Simulation summary

| Crystal | Space group | System | Functional | Remark | Result | lab value |
|---|---|---|---|---|---|---|
| Ga2MgGeN4 | I-4 | Ga-site Zn (Zn(Ga)) (site 2 of 2), site fraction 1/10 | DFT-PBEsol | - | total magnetization of the cell 0.991 μB; max. atomic spin moment ms 0.113 μB | - |
| titanium tantalum oxide (TiTaO4) | I4_1md | - | DFT-r2SCAN | - | net spin moment 0.17 Bohr magnetons per atom | - |
| SbFeSe3 | R3 | neutral Cu interstitial defect (Cu(i)), 30 atoms per supercell, pure elements as reference | MACE-MPA-0 (machine-learned potential) | - | energy of formation 0.31 eV | - |
| molybdenum tungsten sulfide (MoWS4) | P-6m2 | W-site Cr (Cr(W)), (0001)-oriented, in-plane biaxial strain of +1.6%, 1 of 4 sites doped | rev-vdW-DF2 | doubtful | energy of substitution 0.68 eV | - |
| rock-salt NaBr | Fm-3m | - | GW (G0W0 from PBE) | - | calculated band-gap energy 6.77 eV | band gap 7.5 eV (NaCl structure, approximate value) |
| ruthenium nickel silicide (RuNi2Si6) | Immm | (001) surface plane, 11.7 Å slab | DFT-PBE | - | density of states within about 0.2 eV of the Fermi energy 0.422 states/eV per atom | - |
| GeSe2 | - | Ge-site In (In(Ge)) in a sheet, site fraction 1/12 | DFT (LDA) | - | energy of substitution -0.26 eV | - |
| gallium aluminum nitride (Ga2AlN3) | I-4m2 | N-site P (P(N)) (next to 4 Ga), site fraction 1/15 | DFT-PBE | - | calculated largest gap near EF 2.219 eV; calculated E_LUMO − E_HOMO 2.219 eV | Ga2AlN3 (alloy, P63mc): band gap 4.09 eV (film, photoluminescence peak) |
| Ni3Pd intermetallic | - | (111) surface slab, film thickness ~8 Å | DFT-PBE | - | net spin moment 0.59 Bohr magnetons per atom | - |
| zinc-blende GaAs | - | (110) surface plane, 4.0 Å slab | DFT-r2SCAN | - | VBM depth below vacuum 5.49 eV | ionisation energy 5.56 eV ((110) face) |
| Ni2GeSi | P2_1 | - | revPBE | - | density of states within about 0.2 eV of the Fermi energy 0.391 states/eV per atom | - |
| HfSeTe | P3m1 | sheet, 2 layers | PBE+D3(BJ) | - | energy of cleavage 0.48 J m⁻² | - |
| Hf3ZrSe8 | C2/m | sheet, 1 layer | r2SCAN+D3(BJ) | - | VBM depth below vacuum 5.92 eV | - |
| Sn2Ge2TeSe3 | Pm | - | DFT (LDA) | - | average volume per atom 25.1 Å³ per atom | - |
| cadmium zinc selenide (CdZnSe2) | R3m | Cd-site Au (Au(Cd)), site fraction 1/7 | DFT-PBE | doubtful: the moment doesn't fit the electron count, so bands are partly filled on this k-mesh | total magnetization of the cell 0.723 μB; max. atomic spin moment ms 0.141 μB | - |
| SiGe2N4 | P2_1/m | (010) surface plane, 7.6 Å slab | DFT-PBEsol | - | VBM depth below vacuum 5.92 eV | - |
| zirconium tungsten cobalt silicide (Zr3WCo2Si3) | Amm2 | - | DFT-PBEsol | - | formation energy per atom -0.76 eV per atom | - |
| niobium titanium oxide (NbTiO4) | P4/mmm | - | DFT-PBE | - | max. atomic spin moment ms 0.389 μB | - |
| alpha-SnO | P4/nmm | neutral vacant Sn site (Va(Sn)), in the tin-rich limit, using a cell of 32 atoms | PBE+D3(BJ) | - | energy of formation 2.16 eV | - |
| As2Se3 | C2/m | 2D form, layer number N = 1 | PBE0@PBE | - | VBM depth below vacuum 5.77 eV | - |
| magnesium mercury zinc sulfide (MgHgZn2S4) | P3m1 | S-site Sb (Sb(S)) (next to 3 Hg and 1 Zn), site fraction 1/16 | DFT (LDA) | doubtful: the moment doesn't fit the electron count, so bands are partly filled on this k-mesh | total magnetization of the cell 0.556 μB; max. atomic spin moment ms 0.084 μB | - |
| chalcopyrite SnCdAs2 | - | (110) surface plane, 4.3 Å slab | DFT-PBEsol | - | conduction band minimum below the vacuum level 4.23 eV | SnCdAs2 (I-42d): electron affinity 4.9 eV |
| α-quartz BeF2 | P3121 | (0001) surface, 8.7 Å film | DFT-PBEsol | - | conduction band minimum below the vacuum level 2.64 eV | - |
| SnSiO4 | P-42_1m | (100) surface plane, 11.3 Å slab | DFT-PBE | - | mean nearest-neighbour distance 1.776 angstrom; slab thickness between the outermost nuclei 11.10 angstrom; shortest interatomic distance 1.640 angstrom | - |